Calculated properties

EDIP (force field) run on wurtzite SiC, uniaxial strain ∥ [11-20]: -0.5% finished: volume = 10.3 Å³ per atom [lab value: unstrained SiC (P63mc): volume 10.34 Å³/atom (diffraction)]
DFT-PBEsol run on Cs2S [P63/mmc], on the lattice of Rb2S finished: mean distance to the nearest neighbour = 3.324 Å, mean distance from the Cs site to its first shell of neighbours = 3.568 Å